Computed values

compound, symmetry, measured, theory, mean atomic volume [Å³/atom]
2H-BaNiO3, P63/mmc, volume 13.20 Å³/atom (diffraction), r2SCAN+U+rVV10, 13.0
Al2 Mg1 Sb2 Se4, P-3m1, -, optB86b-vdW, 26.9
Ca1 F6 Rb4, R-3c, -, DFT (r2SCAN), 20.3
Ca5 Cl20 Cs6 In4, P1, -, r2SCAN+rVV10, 33.6